Simulation summary

| formula | space group | case | functional | remark | result | experiment |
|---|---|---|---|---|---|---|
| MoAu3 | R-3m | - | DFT (LDA) | doubtful | density of states N(E) averaged over approximately E_F ± 0.2 eV 0.694 states/eV per atom | - |
| ScIn2Al2N5 | R3m | - | DFT-PBEsol | - | computed band-gap energy 0.8 eV | - |
| tetragonal Mg6SnAl | P4/mmm, No. 123 | - | SevenNet-l3i5 (machine-learned potential) | - | G_VRH 7.83 GPa; E_VRH 22.12 GPa; C11 57.87 GPa; C12 34.44 GPa; C13 34.36 GPa; C33 56.38 GPa | - |
| alpha-MnMoO4-type CrVO4 | C2/m, No. 12 | at 3 GPa | DFT-r2SCAN | - | longest Cr–X distance (X = first-shell neighbor) 2.045 angstrom; volume strain ε_V -1.728 % | - |
| Ni4AgCu | Amm2 | - | DFT-r2SCAN | - | volume per atom 12 Å^3/atom | - |
| hexagonal In2PbC | P6_3/mmc, No. 194 | - | DFT-PBEsol | - | volume per atom 21 Å^3/atom | - |
| trigonal Mn2Co3Ge | P-3m1, No. 164 | - | PBEsol+DMFT | - | largest persistent d-electron local moment in the paramagnet 3.339 μB; maximum instantaneous local moment of a d shell 3.534 μB | - |
| PbCdSe2 | Pmmn | - | DFT-HSE06 | - | computed band-gap energy 0.9 eV | - |
| monoclinic Cs4HClBr2 | P2/m, No. 10 | - | DFT-HSE06 | doubtful | hole effective mass m_h* harmonically averaged over directions 3.221 m_e | - |
| TiSnO4 | I-4m2 | - | RPA@r²SCAN | - | ΔH_f -2.5 eV/atom | - |
| tetragonal Pb3HgS4 | P4/mmm, No. 123 | - | DFT (LDA) | - | density of states N(E) averaged over approximately E_F ± 0.2 eV 0.077 states/eV per atom | - |
| monoclinic Ca4SnGeS6 | C2/m, No. 12 | - | revTPSS | doubtful: it includes the strain energy of another functional's geometry | ΔH_f -1.6 eV/atom | - |
| trigonal IrNi3Ag6Al2 | P3m1, No. 156 | - | DFT-r2SCAN | - | volume per atom 15 Å^3/atom | - |
| CIN | R3m | - | HISS+SOC | - | computed band-gap energy 6.0 eV | - |
| Au2CuSn | Fm-3m | at 4 GPa | DFT-PBEsol | - | lowest zone-center optical phonon frequency (negative if imaginary) 87.92 1/cm | - |
| orthorhombic SrSnO3 | Imma, No. 74 | +1.2% uniaxial strain along [010] | DFT-PBEsol | - | strain energy 1.155 meV/atom; uniaxial normal stress (compression negative) 2.489 GPa | - |
| In5AlN4Sb2 | Pmm2 | - | DFT-PBEsol | - | density of states N(E) averaged over approximately E_F ± 0.4 eV 0.196 states/eV per atom | - |
| tetragonal ZrGaZn2 | I4/mmm, No. 139 | - | PET-OMAD-S (machine-learned potential) | - | volume per atom 17 Å^3/atom | - |
| monoclinic C12H12S4 | P2_1/c, No. 14 | at 8 GPa | SevenNet-0+D3(BJ) (machine-learned potential) | without LO-TO splitting | maximum zone-center phonon frequency (no LO-TO splitting) 3043 1/cm | - |
| Cs2RhBr5 | P4/mmm | - | DFT-r2SCAN | - | computed band-gap energy 0.0 eV | - |
| tetragonal Au5GaP | P4/mmm, No. 123 | - | SCAN+rVV10 | - | density of states N(E) averaged over approximately E_F ± 0.2 eV 0.327 states/eV per atom | - |
| tetragonal Hf3Ru2Ni | I4/mmm, No. 139 | I4/mmm order with 56% unlike pairs | vdW-DF-C09 | - | density of states N(E) averaged over approximately E_F ± 0.4 eV 0.606 states/eV per atom | - |
| monoclinic Sr4CaSnS6 | C2/m, No. 12 | - | WC | - | computed smallest valence-to-conduction band gap at the same k-point 2.334 eV | - |
| TiPt2Al | P4/mmm | - | HISS | - | volume per atom 15 Å^3/atom | - |
| B19 TiPd | Pmma, No. 51 | -0.5% uniaxial strain along [001] | DFT-HSE06 | - | density of states N(E) averaged over approximately E_F ± 0.2 eV 0.791 states/eV per atom; ⟨v_F⟩ 3.844 10⁵ m/s; strain energy 0.278 meV/atom; uniaxial normal stress (compression negative) -0.924 GPa | - |
| tetragonal Hf5In11 | P4mm, No. 99 | - | DFT-r2SCAN | - | density of states N(E) averaged over approximately E_F ± 0.4 eV 0.373 states/eV per atom | - |
| CuAu-I-type PtMn | - | +1.5% uniaxial strain along [100] | HISS | - | computed band-gap energy 0.0 eV | unstrained PtMn (P4/mmm): band gap 0 eV (metallic, no gap) |
| tetragonal Cd2GeO4 | I-42d, No. 122 | - | DFT-PBEsol | without LO-TO splitting | maximum zone-center phonon frequency (no LO-TO splitting) 721 1/cm | - |
| monoclinic La3Cu2Zn4 | C2/m, No. 12 | - | r²SCAN+SOC | - | density of states N(E) averaged over approximately E_F ± 0.2 eV 0.799 states/eV per atom | - |
| C8H8N4O2 | P21/c | at 1.5 GPa | r²SCAN+D3(BJ) | - | volume per atom 8 Å^3/atom | C8H8N4O2 (P21/c) at ambient pressure: volume 8.95 Å³/atom (100 K, diffraction) |
| trigonal CaSn2Te3 | P-3m1, No. 164 | - | DFT (LDA) | - | optical transition energy (median) 2.398 eV | - |
| orthorhombic C14H9I | Pnma, No. 62 | at 3 GPa | rVV10 | doubtful | electron effective mass 0.97 m_e | - |